[DFT (r2SCAN)] CaCoRuSi2Y (space group P-4m2, no. 115): mean atomic volume = 18.6 Å^3/atom
[r2SCANh] Ge2Sb4Sr3 (space group Cc, no. 9): mean atomic volume = 33.0 Å^3/atom
[DFT (r2SCAN)] AlGe14Si (space group R3m, no. 160): mean atomic volume = 22.8 Å^3/atom
[r2SCAN+rVV10] Ag (space group Pmmm, no. 47), treated as non-magnetic: mean atomic volume = 19.2 Å^3/atom [measured: Ag (Fm-3m): volume 17.05 Å³/atom (293 K, diffraction)]
[r2SCAN0] ScInF6 (space group R-3): mean atomic volume = 15.9 Å^3/atom
[r2SCAN+rVV10] InSe (space group Pnnm, no. 58): mean atomic volume = 26.3 Å^3/atom
[DFT (r2SCAN)] Cu3Si (space group I4/mmm, no. 139): mean atomic volume = 11.6 Å^3/atom
[DFT (r2SCAN)] F2Sn (space group Pbcn, no. 60): mean atomic volume = 22.6 Å^3/atom [measured: F2Sn (P212121): volume 18.11 Å³/atom (diffraction)]
[DFT (r2SCAN)] Ta6CN (space group P-31c): mean atomic volume = 14.9 Å^3/atom
[r2SCAN+rVV10] CdS2 (space group Pnnm): mean atomic volume = 21.5 Å^3/atom
[r2SCAN+U] Al5Cu5GeO12 (space group Pm, no. 6): mean atomic volume = 10.1 Å^3/atom
[DFT (r2SCAN)] Al2CoIr (space group Fm-3m, no. 225): mean atomic volume = 12.6 Å^3/atom
[DFT (r2SCAN)] Co2ScO2(BO3) (space group Pbam): mean atomic volume = 10.1 Å^3/atom
[DFT (r2SCAN)] MnPd4I (space group I4/mmm): mean atomic volume = 18.8 Å^3/atom
[DFT (r2SCAN)] Hf5S8Sc (space group C2/m, no. 12): mean atomic volume = 19.1 Å^3/atom
[DFT (r2SCAN)] Zr3Pt3Sb4 (space group I-43d): mean atomic volume = 21.1 Å^3/atom